Computed values

CdPSe2S (C2/m); r2SCAN+D3(BJ); calculated Eg^dir: 2.301 eV
Ag3Cd2BiO6 (C2/m), (010) surface, 15.2 Å film; HSE06 hybrid DFT; calculated Eg^dir: 0.940 eV
NaO4S (P-1), (001) surface, 5.8 Å film; DFT-LDA; calculated Eg^dir: 4.312 eV
CdInPSe (R3m), (11-20) surface, 6.3 Å film; EV93; calculated Eg^dir: 1.499 eV
BaAg2HfSe4 (I222), (001) surface, 12.7 Å film; HSE03; calculated Eg^dir: 1.935 eV
MgZn4Se4Te (Imm2), (010) surface, 8.2 Å film; HSEsol; calculated Eg^dir: 2.541 eV
Ag2CdGeS4 (I-42m), (100) surface, 13.9 Å film; HSE12; calculated Eg^dir: 2.139 eV; vs lab value: bulk Ag2CdGeS4 (orthorhombic, Pna2_1, Pna21): band gap 2.32 eV
MgCd2SSe2 (Cmc21), (010) surface, 7.3 Å film; HISS; calculated Eg^dir: 3.171 eV
2H-copper aluminum oxide (P6_3/mmc), (10-10) surface, 4.9 Å film; N12-SX; calculated Eg^dir: 4.080 eV
CdHgMg2Se4 (P3m1), (11-20) surface, 4.3 Å film; HSEsol; calculated Eg^dir: 3.089 eV
InSSb3Te5 (Cm), two-dimensional (2D) nanosheet, 1 layer; HISS; calculated Eg^dir: 1.265 eV
FrScSe2 (P63/mmc), (11-20) surface, 10.0 Å film; HSE06 hybrid DFT; calculated Eg^dir: 2.384 eV
CuBiO3 (P21/c), (001) surface, 4.2 Å film; HISS; calculated Eg^dir: 2.693 eV
F6PdTl2 (Fm-3m), (110) surface, 12.1 Å film; HSE06 hybrid DFT; calculated Eg^dir: 3.792 eV
RhSbS3 (P21/m); r2SCAN+D3(BJ) (remark: doubtful: the gap is so narrow that the bands may be crossed or inverted); calculated Eg^dir: 0.645 eV
Mg4CdTe5 (R3m), (11-20) surface, 4.6 Å film; GGA-PBEsol; calculated Eg^dir: 2.643 eV
GeSb2Se4 (R3m); HSE03; calculated Eg^dir: 0.318 eV
ceria (CeO2) (Fm-3m), (111) surface, 15.6 Å film; DFT-LDA; calculated Eg^dir: 2.014 eV; vs lab value: bulk CeO2 (cubic fluorite, Fm-3m): smallest direct gap 3.27 eV (powder, UV-vis absorption)
TiSe2 (Fd-3m), (001) surface, 12.6 Å film; HISS; calculated Eg^dir: 0.514 eV; vs lab value: TiSe2 (P-3c1): band gap 0.15 eV (film, 1 layer, 10 K, ARPES)
CdHg3Te5Zn (R3m), (11-20) surface, 6.8 Å film; GGA-PBEsol; calculated Eg^dir: 1.040 eV
PtS2Cl2 (C2/m); r2SCAN+rVV10; calculated Eg^dir: 0.892 eV
InClBr2 (C2), sheet, 1 layer; DFT-LDA; calculated Eg^dir: 3.107 eV
AsGa4NP2 (P3m1), (11-20) surface, 5.6 Å film; HLE17; calculated Eg^dir: 1.604 eV
NaRbS (P4/nmm), (100) surface, 11.6 Å film; sX-LDA; calculated Eg^dir: 2.326 eV
CI2Y2 (P-3m1), two-dimensional (2D) nanosheet, 1 layer; HSE12s+SOC; calculated Eg^dir: 1.588 eV; hole effective mass (harmonic mean over directions): 0.283 m₀
Cs2PdS2 (Cmc2_1), (010) surface, 12.5 Å film; r2SCAN meta-GGA; calculated Eg^dir: 1.105 eV
CdS4Zn3 (Pmn2_1), (100) surface, 9.6 Å film; HSE06 hybrid DFT; calculated Eg^dir: 3.360 eV; vs lab value: Cd0.25Zn0.75S (alloy, P63mc): band gap 3.2 eV (film, optical absorption)
Rb2Te5 (C2/m); evGW0@r2SCAN; calculated Eg^dir: 1.623 eV
Hf3Zr2SSe9 (Cm), sheet, 2 layers; HSE06+D3; calculated Eg^dir: 1.240 eV
CdHg2S5Zn2 (R3m); GGA-PBEsol; calculated Eg^dir: 0.273 eV
BaC2 (C2/c), (010) surface, 9.4 Å film; GGA-PBEsol; calculated Eg^dir: 1.893 eV
strontium lanthanum gallate (I4mm), (100) surface, 7.7 Å film; HSE06 hybrid DFT; calculated Eg^dir: 4.066 eV